Simulation summary

## monoclinic Cu2GeS3 (Cc)
r²SCANh results
calculated band gap: 1.2 eV
observed: band gap = 1.59 eV (exciton photoluminescence)

## Fe64Si63As (Pm-3m)
r2SCAN meta-GGA results
calculated band gap: 0.0 eV

## NaCaMnH₆ (sodium calcium manganese hydride) (#216)
r²SCAN+rVV10 results
calculated band gap: 0.7 eV

## ZnBeO₂ (zinc beryllium oxide) (#122)
HSE06 hybrid DFT results
calculated band gap: 4.6 eV